{"formula": "cubic ordered Mg0.25Zn0.75O", "sg": "Pm-3m", "xc": "HSE06", "calculated least direct gap [eV]": 4.29, "experiment": "Mg0.25Zn0.75O (alloy, P63mc): band gap = 3.83 eV (film, optical absorption)"}
{"formula": "orthorhombic ordered Sn0.8Ge0.2(013)", "sg": "Imma", "xc": "r²SCAN", "surface energy [J/m2]": 0.76}
{"formula": "rhombohedral Al2 Ca1 F8", "sg": "R-3", "xc": "a learned potential, on a structure that the potential relaxed and DFT didn't", "volume by a learned potential, on a structure that it relaxed and DFT didn't [Å³ per atom]": 11.78, "formation energy by a learned potential, on a structure that it relaxed and DFT didn't [eV per atom]": -3.956, "energy above rivals by a learned potential, on a structure that it relaxed and DFT didn't [meV per atom]": 63}
{"formula": "hexagonal In2 Te3", "sg": "P6_1", "xc": "G0W0 from r2SCAN (with r2SCAN's spin-orbit coupling added)", "calculated least direct gap by G0W0 with spin-orbit coupling [eV]": 1.61, "calculated excess of the least direct gap over the band gap by G0W0 with spin-orbit coupling [eV]": 0.00}
{"formula": "W2NiC2", "sg": "Pmm2", "xc": "r²SCAN", "volume [Å³/atom]": 10.5}
{"formula": "orthorhombic In2 O6 Ru1 Sr1", "sg": "Pnma", "xc": "r²SCAN", "volume [Å³/atom]": 13.0}
{"formula": "STAS (Sr3Al3TaSi2O14)", "xc": "an optimally tuned hybrid with spin-orbit coupling", "calculated band gap [eV]": 8.01}
{"formula": "rhombohedral Fe5 Ir12 La2", "sg": "R-3m", "xc": "r²SCAN", "volume [Å³/atom]": 15.8}
{"formula": "tetragonal B1 Ba1 Cu1 Nd1 O5", "sg": "P4bm", "xc": "HSE06", "remark": "4f levels left out", "calculated least direct gap [eV]": 3.66}
{"formula": "orthorhombic Cr1 Cu1 Fe1 Pt1 W4", "sg": "Pbcm", "xc": "r²SCAN", "net moment [μB/atom]": 0.10}
{"formula": "BiIrO3", "sg": "P21/c", "case": "no spin", "xc": "r2SCAN+rVV10", "volume [Å³/atom]": 13.6}
{"formula": "BiRh3S6", "sg": "R-3", "xc": "r2SCAN+rVV10", "volume [Å³/atom]": 20.8}
{"formula": "Na2Cd3S6", "sg": "P-4m2", "case": "start: HSE06", "xc": "GW (G0W0 from HSE06)", "calculated band gap [eV]": 1.82}
{"formula": "Cs3Ba2SrBi3", "sg": "Amm2", "case": "(120) surface", "xc": "r2SCAN+rVV10", "remark": "may be polar", "surface energy [J/m2]": 0.44}
{"formula": "orthorhombic N5 Nb1 W1 Zr1", "sg": "Pnma", "xc": "r²SCAN", "volume [Å³/atom]": 12.5}
{"formula": "monoclinic Ge1 La1 P2", "sg": "P2_1", "xc": "r2SCAN+rVV10", "density [g/cm³]": 5.08, "energy above competing phases [meV/atom]": 58, "cohesive energy [eV/atom]": 4.75}
{"formula": "tetragonal Fe1 In1 O5 P1 Th2", "sg": "P4/nmm", "xc": "r²SCAN", "energy of formation [eV/atom]": -2.83}
{"formula": "triclinic O24 Tc5 V5", "sg": "P1", "xc": "HSE06", "largest atomic moment [μB]": 1.50, "magnetisation [T]": 0.00}
{"formula": "tetragonal O4 Pd1 Sc2", "sg": "I4/mmm", "xc": "r²SCAN", "largest atomic moment [μB]": 0.80, "magnetisation [T]": 0.00, "lead of parallel spins over the best other order [meV per magnetic atom]": -80}
{"formula": "monoclinic N5 Sc3 W1", "sg": "C2/m", "xc": "r²SCAN", "volume [Å³/atom]": 12.2}
{"formula": "monoclinic Ba1 S3 Ti1", "sg": "Cc", "xc": "r2SCANh", "volume [Å³/atom]": 23.7, "experiment": "Ba1 S3 Ti1 (P63/mmc): volume = 22.92 Å³/atom (diffraction)"}
{"formula": "triclinic Co1 F1 O2 Sr1", "sg": "P-1", "case": "spin-unpolarized", "xc": "r2SCAN+U", "density [g/cm³]": 5.14}
{"formula": "orthorhombic In1 Sb1 Sn3", "sg": "Imm2", "xc": "r2SCAN+rVV10", "shear modulus [GPa]": 24, "Young's modulus [GPa]": 61}
{"formula": "tetragonal O5 Sn2 Sr1", "sg": "P4_2/mnm", "xc": "r²SCAN", "density [g/cm³]": 5.35, "energy above competing phases [meV/atom]": 300, "cohesive energy [eV/atom]": 4.77}
{"formula": "orthorhombic Bi1 Hf1 O5 Y1", "sg": "Pbca", "xc": "r2SCAN+rVV10", "density [g/cm³]": 8.13, "energy above competing phases [meV/atom]": 23, "cohesive energy [eV/atom]": 6.58}
{"formula": "tetragonal Au1 Ba1 Ga1 Se3", "sg": "P4/mcc", "xc": "r²SCAN", "energy of formation [eV/atom]": -1.15}
{"formula": "monoclinic Al4 Ge1 Hf1 Sb1", "sg": "Pm", "xc": "r²SCAN", "net moment [μB/atom]": 0.00}
{"formula": "rhombohedral O12 Rh1 Y6", "sg": "R-3", "xc": "r²SCAN", "gain of a spin spiral over the lowest collinear order [meV per magnetic atom]": 0.0, "twist of the spin spiral [° per nm]": 0, "angle from collinear of the spiral's nearest spins that turn [°]": 0.00, "share of a twist's cost that competing couplings take away [%]": 30}
{"formula": "tetragonal Be1 Ga2 S4(102)", "sg": "I-4", "xc": "r²SCAN", "surface energy [J/m2]": 0.68}
{"formula": "rhombohedral Co2 Hf1 O6 Sn1", "sg": "R3", "xc": "r2SCAN+U+rVV10", "largest atomic moment [μB]": 2.61, "magnetisation [T]": 0.00, "lead of parallel spins over the best other order [meV per magnetic atom]": -3}
{"formula": "YMn2Si2", "sg": "I4/mmm", "case": "double counting: fixed, bands: r2scan, kelvin: 600", "xc": "r2SCAN+DMFT at 600 K with a fixed double counting, paramagnetic", "paramagnet's gap by DMFT [eV]": 0.0, "paramagnet's largest lasting local moment along one axis by DMFT [μB]": 1.82, "largest instantaneous local moment along one axis by DMFT [μB]": 2.53}
{"formula": "Ti2VO6", "sg": "P42/mnm", "xc": "PBEsol+DMFT at 600 K", "magnetic ions' share of the states at the poorer edge of the gap by DMFT, taken as 0 if there is no gap or a wide band sets it [%]": 72}